Calculated properties

| formula | symmetry | case | experiment | theory | remark | result |
|---|---|---|---|---|---|---|
| VNb2CN2 | Amm2 | at the lattice parameters of TaNb2CN2 | - | DFT-PBEsol | - | density of states within about 0.2 eV of the Fermi level 0.560 states/eV per atom; Drude plasma energy (mean over directions) 3.269 eV; resistivity times mean free path, ρλ (mean over directions) 13.77 10⁻¹⁶ Ω m² |
| Mg2Zn2SeS3 | C2 | - | - | DFT-PBEsol | without LO-TO splitting | highest zone-center phonon 346 cm-1 |
| KIF2 | P6_3/mmc | (10-10) plane strained biaxially by +3%, remaining dimensions unchanged | - | PET-MAD-S 1.6 (machine-learned potential) | without LO-TO splitting | highest zone-center phonon 469 cm-1 |
| TiNbSnC | P-6m2 | - | - | PET-OMat-S (machine-learned potential) | - | bulk modulus 146 GPa |
| Rb2CdZrO4 | I-4 | - | - | MACE-MPA-0 (machine-learned potential) | - | lowest optical phonon at the zone centre (negative if imaginary) 46.37 cm⁻¹ |
| Li2PtGa | F-43m | - | - | DFT-r2SCAN | - | density of states within about 0.2 eV of the Fermi level 0.322 states/eV per atom; mean Fermi velocity 9.124 10⁵ m/s; Drude plasma energy (mean over directions) 7.550 eV; resistivity times mean free path, ρλ (mean over directions) 8.636 10⁻¹⁶ Ω m² |
| beta-strontium cyanamide | - | [11-20]–[0001] shear strain: +5.4% | - | DFT-HSE06 | - | calculated smallest direct gap 5.382 eV; energy relative to the unstrained cell 1.165 meV/atom; shear stress 0.480 GPa |
| YAu2In | I4/mmm | - | - | DFT (LDA) | - | density of states within about 0.4 eV of the Fermi level 0.408 states/eV per atom |
| CsCl-type LaAg | - | - | volume = 26.58 Å³/atom (diffraction) | optB88-vdW | - | volume 27.6 Å³/atom |
| VNb2TaC4 | Pmmm | - | - | DFT (LDA) | - | density of states within about 0.2 eV of the Fermi level 0.424 states/eV per atom |
| LiIrBiAsO6 | R3 | - | - | DFT-r2SCAN | doubtful | hole mass (harmonic mean over directions) 3.946 m_e |
| CSi3 | R3m | - | - | PET-OMAD-S (machine-learned potential) | without LO-TO splitting | highest zone-center phonon 768 cm-1 |
| Al6BAs7 | R3m | - | - | PET-OMat-S (machine-learned potential) | - | elastic constant C44 36.83 GPa; Poisson's ratio (Hill average) 0.259; Vickers hardness (empirical estimate) 6.196 GPa; longitudinal speed of sound in a polycrystal 5.821 km/s; transverse speed of sound in a polycrystal 3.322 km/s; elastic Debye temperature 390.8 K |
| ordered ZrIn0.5Al0.5 | P4/mmm | -1% biaxial strain parallel to (100) | - | HISS | without LO-TO splitting | highest zone-center phonon 317 cm-1 |
| YRuAl | P-6m2 | - | - | RPA@r²SCAN | - | formation energy -0.44 eV/atom |
| TiIrRhPb | I-4m2 | - | - | PET-OMat-S (machine-learned potential) | - | bulk modulus 174 GPa |
| C6N6O3 | P6_3/m | - | - | r²SCAN+D3(BJ) | without LO-TO splitting | highest zone-center phonon 2265 cm-1 |
| LaLuH4 | P4/nmm | (2,2) superlattice | - | DFT-PBEsol | - | volume 12.2 Å³/atom |
| MnPt5 | P4/mmm | - | - | DFT-HSE06 | not the ground state | formation energy -0.30 eV/atom |
| Mg4AuTl | I422 | - | - | PET-OMat-S (machine-learned potential) | - | volume 22.6 Å³/atom |
| Al7As4Sb3 | R3m | - | - | M11-L | - | hole mass (harmonic mean over directions) 0.408 m_e |
| LaPdSn2Si | I4mm | - | - | DFT-PBEsol | without LO-TO splitting | highest zone-center phonon 360 cm-1 |
| TaRh2Ga | I4/mmm | - | - | HISS | - | volume 14.4 Å³/atom |
| nitrogen | P6_3/mmc | +4.5% [11-20] uniaxial strain | - | PET-OMAD-S+D3(BJ) (machine-learned potential) | doubtful: it relaxed to a cell whose proportions differ from the given one's by over 8% | lowest optical phonon at the zone centre (negative if imaginary) -49.97 cm⁻¹ |
| D019 Fe3Ga | - | +0.8% biaxial strain parallel to (10-10) | - | DFT-r2SCAN | - | lowest optical phonon at the zone centre (negative if imaginary) 56.57 cm⁻¹ |
| dinickel boride | I4/mcm | (001) plane strained biaxially by +2%, remaining dimensions unchanged | - | DFT-HSE06 | - | lowest optical phonon at the zone centre (negative if imaginary) 115.3 cm⁻¹ |
| wolframite-type MgWO4 | P2/c | -2% biaxial strain in the (001) plane | unstrained MgWO4 (wolframite, P2/c): band gap = 4.06 eV (direct, optical absorption) | SCAN+rVV10 | - | calculated band gap 3.73 eV |
| Ag2TiSeTe2 | Cmc2_1 | at the lattice parameters of Ag2SnSeTe2 | - | DFT-r2SCAN | without LO-TO splitting | highest zone-center phonon 285 cm-1 |
| LaCuGaAl2 | Imm2 | - | - | MACE-MPA-0 (machine-learned potential) | - | shear modulus (Hill average) 47.61 GPa; Young's modulus (Hill average) 118.1 GPa; Poisson's ratio (Hill average) 0.240; longitudinal speed of sound in a polycrystal 5.023 km/s; transverse speed of sound in a polycrystal 2.938 km/s; elastic Debye temperature 359.5 K |
| GaAl4N2P3 | I-4m2 | +0.8% biaxial strain parallel to (001) | - | PET-OMat-S (machine-learned potential) | - | lowest optical phonon at the zone centre (negative if imaginary) 92.01 cm⁻¹ |
| NaInSeTe | R3m | - | - | DFT-PBEsol | - | calculated smallest direct gap 0.390 eV |
| MnNi5 | P-6m2 | - | - | PET-OMat-S (machine-learned potential) | - | volume 10.8 Å³/atom |